Crystal & Symmetry & measured & Method & Volume [Å³ per atom] \\
\hline
Cu2CdSnSe4 & Ama2 & Cu2CdSnSe4 (I-42m): volume 24.26 Å³/atom (diffraction) & DFT-PBEsol & 24.1 \\